crystal, symmetry, functional, volume [Å³/atom], lab value
tantalum tin sulfide (TaSnS₂), P6₃/mmc, GGA-PBEsol, 20, volume 20.49 Å³/atom (diffraction)
Mg₃TiNi₂ intermetallic, Fd3̄m, GGA-PBE, 16, -